{"compound": "cubic SiSn", "space_group": "Pm-3m, cubic", "method": "PET-OMat-S (machine-learned potential)", "volume per atom [Å³/atom]": 21.5}
{"compound": "rhombohedral BSiSbN4", "space_group": "R3, rhombohedral", "method": "hybrid DFT (HSE06)", "volume per atom [Å³/atom]": 14.5}
{"compound": "monoclinic Ge4SnSTe2Se2", "space_group": "C2/m, monoclinic", "method": "DFT-PBEsol", "volume per atom [Å³/atom]": 23.8}
{"compound": "rhombohedral LaCuO3", "system": "uniaxial strain ∥ [0001]: -2%", "method": "SevenNet-l3i5 (machine-learned potential)", "volume per atom [Å³/atom]": 11.7, "expt.": "unstrained LaCuO3 (R-3c): volume = 11.54 Å³/atom (diffraction)"}